1. Mg2ScNbO6 [C2/m]: HISS computed smallest direct gap 4.953 eV
2. HfPtS4 [P-3m1]: HSE06+D3(BJ) computed smallest direct gap 2.147 eV
3. Fr2KSbH2F4 [I4/mmm]: r2SCAN meta-GGA (remark: without LO-TO splitting) highest zone-center phonon 1183 cm⁻¹
4. AlGaSnI6 [R3], uniaxially strained by +0.5% along [1-100]: rVV10 lowest optical phonon at the zone centre (negative if imaginary) 26.12 cm⁻¹
5. Bi2TlO4F [C2/m]: DFT (PBEsol) volume 14.5 Å³ per atom
6. Mo3S5Se [Cm]: rVV10 volume 19.1 Å³ per atom
7. BaCdSn2Se4 [C2/m], constrained to the PbCdSn2Se4 lattice: PET-OMat-S (machine-learned potential) (remark: without LO-TO splitting) highest zone-center phonon 162 cm⁻¹
8. SrCaLa2Pt [P4/mmm]: MACE-MPA-0 (machine-learned potential) volume 39.3 Å³ per atom
9. NaLaGeO4 [P4/nmm]: r2SCAN meta-GGA density 5.586 g/cm³, mean distance to the nearest neighbour 2.062 Å, lattice constant a 3.585 Å, mean distance from the Ge site to its 5 nearest neighbours 1.855 Å
10. GaAl3PSb3 [Cm]: HSE06 hybrid DFT formation energy -0.33 eV per atom
11. TiNb2WN4 [P3m1]: SCAN+rVV10 volume 10.3 Å³ per atom
12. V3Si2 [P4/mbm]: HSE06 hybrid DFT volume 12.7 Å³ per atom
13. MgLi2TiSe4 [I-4]: HSE06 hybrid DFT hole mass (harmonic mean over directions) 1.134 m_e
14. Zr2SSeTe2 [Pm]: LDA+SOC density of states within about 0.2 eV of the Fermi level 0.198 states/eV per atom
15. FeNi2Te4 [C2/m]: HSE06 hybrid DFT lowest optical phonon at the zone centre (negative if imaginary) 42.64 cm⁻¹
16. Ag3PS4 (silver thiophosphate) [Pmn21], +0.5% biaxial strain parallel to (001): r2SCAN meta-GGA volume 21.5 Å³ per atom; vs measured: unstrained Ag3PS4 (Pmn21): volume = 21.32 Å³/atom (diffraction)
17. LaYAl2 [Amm2], constrained to the LaYGa2 lattice: LAK density of states within about 0.2 eV of the Fermi level 0.691 states/eV per atom, mean Fermi velocity 2.526 10⁵ m/s
18. fct CoPt, +2.4% [110] uniaxial strain, lateral dimensions fixed: HSE06 hybrid DFT density of states within about 0.2 eV of the Fermi level 0.379 states/eV per atom, spin polarisation near the Fermi level -42.48 %, largest spin moment on one atom 2.392 μB; vs measured: CoPt (P4/mmm): ordered moment = 1.7 μB (for Co, on a powder)
19. CaLaLuZn [I4/mmm]: HSE06 hybrid DFT computed band gap 0.00 eV
20. MgScSe2 [P4/mmm]: r2SCAN meta-GGA density of states within about 0.2 eV of the Fermi level 0.406 states/eV per atom, mean Fermi velocity 5.777 10⁵ m/s, Drude plasma energy (mean over directions) 4.383 eV, Drude plasma energy (in the basal plane) 4.569 eV, Drude plasma energy (along c) 3.986 eV, resistivity times mean free path, ρλ (mean over directions) 15.78 10⁻¹⁶ Ω m²
21. Cs2GeCl5I [I4mm]: DFT (PBEsol) volume 31.9 Å³ per atom
22. As3PTe6 [Pm]: r2SCAN+D3(BJ) (remark: doubtful: the cells may differ in a second way, such as a distortion that only some of them made, so their differences needn't come from the stated change) volume 28.1 Å³ per atom
23. SnPbTi2O6 [I4mm]: r2SCAN meta-GGA volume 13.4 Å³ per atom
24. LiZrNO [P-6m2]: RPA@r2SCAN formation energy -2.17 eV per atom